Computed values

The (112̄0) facet of YScInN₃ [P3m1] (5.0 Å film) was studied in DFT (PBE), where its calculated E_gap equals 0.41 eV.
Experimentally, bulk Ga2O3 (C2/m) has a band gap of 4.8 eV. Within HSE06@PBE, the (110) facet of monoclinic gallium(III) oxide (9.0 Å film) is found to have a calculated E_gap of 3.44 eV.
TaWMo₂Si₈ [Cmm2] was studied in DFT (PBEsol), where its calculated E_gap equals 0.00 eV.
Ag4Te3 [R-3m] was studied in DFT (PBEsol), where its calculated E_gap equals 0.00 eV.
When bulk SiO2 (P42/mnm) is measured, the optical gap is 8.75 eV (single crystal, 290 K, optical absorption threshold). The (100) surface of stishovite (SiO2) [P42/mnm] (10.6 Å film) was studied in HSE06@PBE, where its calculated E_gap equals 6.52 eV.
Within DFT (PBE), the (112̄0) facet of Hg₂AsI [R3m] (6.7 Å film) is found to have a calculated E_gap of 1.63 eV.
Experiment gives Nb3Sn (A15, Pm-3n) a band gap of 0 eV (a metal, no gap). Within DFT (PBE), triniobium tin [Pm3̄m] is found to have a calculated E_gap of 0.00 eV.
Ga3P2As [I-4m2] was studied in HSE06@PBE, where its calculated E_gap equals 2.10 eV.
As measured, MnS2 (Pa-3) has a band gap of 2.0 eV (approximate value quoted from Zhou et al.). manganese disulfide [P1̄] was studied in r2SCAN+D3(BJ), where its calculated E_gap equals 0.34 eV.
Within DFT (PBEsol), the (110) facet of IrMn [P4/mmm] (9.2 Å film) (remark: doubtful) is found to have a calculated E_gap of 0.00 eV.
In experiments on PbI2 (P-3m1), the band gap is 2.52 eV (bulk crystal). 12R-lead(II) iodide [R3̄m] was studied in DFT (LDA), where its calculated E_gap equals 2.00 eV.
A (11-20) film of GaAl2Sb3 (about 9 Å thick ({110} on the underlying cubic axes), with Bi for the outermost Sb) was studied in HSE06@PBE, where its calculated E_gap equals 1.00 eV.
Experiment gives InTe (P63/mmc) a band gap of 1.8 eV (film, 2 layers, scanning tunnelling spectroscopy). Within PBE0@PBE, a 2D form of indium monotelluride [R3m] (2 layers) is found to have a calculated E_gap of 2.03 eV.
Within DFT (PBEsol), the (001) facet of TiCu₂ [Cmcm] (6.5 Å film) is found to have a calculated E_gap of 0.00 eV.
The (001) facet of scheelite-type hafnium germanate (5.3 Å film) was studied in PBE0@PBE, where its calculated E_gap equals 5.85 eV.
Within DFT (PBEsol), the (110) surface of CsKS [F-43m] (10.9 Å film) is found to have a calculated E_gap of 1.80 eV.
CdZn5S3Se3 [Cm] was studied in PBE+D3, where its calculated E_gap equals 1.26 eV.
Experimentally, bulk TiGe2 (Fddd) has a band gap of 0 eV (metallic, no gap). Within DFT (PBEsol), the (100) facet of C54 titanium digermanide (8.7 Å film) is found to have a calculated E_gap of 0.00 eV.
In3Al2As5 [Imm2] was studied in DFT (LDA), where its calculated E_gap equals 0.33 eV.
Within HSE06@PBE, Mg₂CdPbF₈ [I4/mmm] is found to have a calculated E_gap of 5.20 eV.
Experiment gives Si0.5Ge0.5 (alloy, amorphous) an optical gap of 1.43 eV (film, hydrogenated a-Si,Ge:H, about 50 at.% Ge, magnetron sputtered, Tauc plot). Within DFT (PBE), the (11-20) surface of SiGe [P3m1] (5.9 Å film, hydrogen-capped) is found to have a calculated E_gap of 1.55 eV.
Within DFT (r2SCAN), a (110) thin film of gallium antimonide (about 9 Å thick, with N for the outermost Sb) is found to have a calculated E_gap of 0.00 eV.
Ti₂S₂Se [P3̄m1] was studied in PBE+D3(BJ), where its calculated E_gap equals 0.00 eV.
Within DFT (PBEsol), a (311) thin film of palladium (about 10 Å thick) is found to have a calculated E_gap of 0.00 eV.
When bulk NbS2 (phase not stated) is measured, the band gap is 0 eV (a metal, no gap). A 2D form of niobium disulphide [P6₃mc] (2 layers) was studied in PBE+D3(BJ), where its calculated E_gap equals 0.00 eV.
Within DFT (PBE), PbCaTiRuO₆ [I4̄] is found to have a calculated E_gap of 0.00 eV.
Within HSE06@PBE, the (010) facet of Ga₂AlPAs₂ [Imm2] (6.0 Å film) is found to have a calculated E_gap of 1.07 eV.
Within HSEsol, InAlZnO4 [R3m] is found to have a calculated E_gap of 3.36 eV.
Within WC, the (010) facet of CoPd₂Ni₃ [Amm2] (7.5 Å film) is found to have a calculated E_gap of 0.00 eV.
As measured, BeS (F-43m) has a band gap of 5.5 eV. B3 beryllium sulphide was studied in PW91, where its calculated E_gap equals 3.16 eV.
r-TiAl₂ was studied in DFT (LDA), where its calculated E_gap equals 0.00 eV.
Experimentally, bulk MoC (phase not stated) has a band gap of 0 eV (a metal, no gap). The (101̄0) facet of molybdenum monocarbide [P6₃/mmc] (7.5 Å film) was studied in PW91, where its calculated E_gap equals 0.00 eV.